First-principles data

At the LDA level, the (11-20) ordered PbS0.5Se0.5 surface in R-3m, #166 (8.6 Å thick layer) shows an EA of 3.6 eV.
According to HSE06@PBE, the (1 0 0) Ca2SrF6 surface in I4/mmm, #139 (5.9 Å thick layer) has an EA of 0.9 eV.
At the PBEsol level, the (10-10) Pb2SnSeTe2 surface in P-3m1, #164 (11.5 Å thick layer) shows an EA of 4.1 eV.
According to rev-vdW-DF2, a two-dimensional (2D) nanosheet of 3R-molybdenum diselenide (2 layers thick) (remark: doubtful) has an EA of 4.1 eV.
When MoO3 (Pnma) is measured, the electron affinity is 6.4 eV. According to PBE, a two-dimensional (2D) nanosheet of alpha-molybdenum(VI) oxide (2 layers thick) has an EA of 6.5 eV.
According to r²SCAN+D4, the (11-20) 2H-silicon carbide surface (H-capped slab of thickness 9.2 Å) has an EA of 2.0 eV.
At the PBE0@PBE level, a two-dimensional (2D) nanosheet of Ga2AlSe2S shows an EA of 3.2 eV.
Experimentally, CuInSe2 (I-42d) has an electron affinity of 4.58 eV. According to PBEsol, the (110) surface of chalcopyrite CuInSe2 in I-42d (8.3 Å film) has an EA of 4.5 eV.
According to r2SCAN, the (11-20) surface of CuPt-ordered In2AsSb in R3m (4.5 Å film) has an EA of 3.6 eV.
At the PBEsol+D3(BJ) level, a sheet of Sn2SSe3 in P21/m (1 layer) (remark: doubtful) shows an EA of 5.4 eV.
At the PBE+D3 level, the (11-20) ordered In0.5Ga0.5P0.75As0.25 surface in R3m, #160 (6.1 Å thick layer) shows an EA of 4.7 eV.
According to HSE06, the (10-10) surface of LiSbTe2 in P-3m1 (14.8 Å film) has an EA of 4.0 eV.
At the PBE level, the (11-20) AgLaO2 surface in R-3m, #166 (5.8 Å thick layer) shows an EA of 1.8 eV.
According to r2SCAN, a two-dimensional (2D) nanosheet of ordered In0.75Ga0.25S (remark: doubtful) has an EA of 4.3 eV.
According to HSEsol, the (0 0 1) ordered Hf0.5Ti0.5O2 surface in P2/c, #13 (10.3 Å thick layer) has an EA of 3.4 eV.
At the PBE+D3 level, the (0 0 1) barite-type KO4Cl surface (11.2 Å thick layer) shows an EA of 1.9 eV.
At the HSE06@PBE level, the (11-20) ordered ZnSe0.5Te0.5 surface in P3m1, #156 (4.1 Å thick layer) shows an EA of 2.8 eV.
According to PBE, the (11-20) surface of In2PBi in R3m (8.8 Å film) has an EA of 3.7 eV.
According to HSE06, the (0 1 0) marcasite-type ruthenium diarsenide surface in Pnnm, #58 (15.4 Å thick layer) (remark: doubtful: the step to a band edge, which was taken from another method's bands, may not hold here) has an EA of 4.7 eV.
When WS2 (R3m) is measured, the electron affinity is 3.62 eV (film, 1 layer, inverse photoemission with UPS). According to HSE06, a two-dimensional (2D) nanosheet of tungsten disulphide in P63/mmc, #194 (3 layers thick) has an EA of 3.8 eV.
At the PBE+D3(BJ) level, the (11-20) Al3AsSb2 surface in P3m1, #156 (10.6 Å thick layer) shows an EA of 4.4 eV.
According to HSE06, a slab cut parallel to the (001) plane of cesium chloride (~14 Å thick, outermost Cs replaced by Ag) has an EA of 4.3 eV.
According to LAK, the (0 0 1) zinc tungstate surface in P2/c, #13 (10.0 Å thick layer) has an EA of 4.5 eV.
At the HSE06@PBE level, the (110) surface of LiPN2 in I-42d (8.1 Å film) shows an EA of 2.7 eV.
At the PBEsol level, the (1 0 0) ZnLiKS2 surface in I-4m2, #119 (5.9 Å thick layer) shows an EA of 3.1 eV.
According to LDA, a two-dimensional (2D) nanosheet of GeBiSbTe4 in R3m, #160 (2 layers thick) (remark: doubtful) has an EA of 5.4 eV.
At the PBEsol level, the (11-20) wurtzite Si0.5Ge0.5 surface in P63mc, #186 (H-capped slab of thickness 3.9 Å) shows an EA of 2.6 eV.
At the PBEsol level, the (11-20) TaNaN2 surface in R-3m, #166 (4.7 Å thick layer) shows an EA of 3.2 eV.
According to PBE, a slab cut parallel to the (11-20) plane of yttrium orthoaluminate (roughly 8 angstroms thick, using the ordered phase's crystallographic axes, outermost oxygen atoms replaced by sulfur) has an EA of 4.2 eV.
According to PBE0, the (11-20) potassium yttrium tetrafluoride surface in R-3m, #166 (10.1 Å thick layer) has an EA of 0.6 eV.
At the RPBE level, the (1 1 1) cubic magnesium silicide surface (18.3 Å thick layer) shows an EA of 2.7 eV.
According to LAK, the (1 0 0) BiMgK surface in P4/nmm, #129 (12.2 Å thick layer) has an EA of 3.0 eV.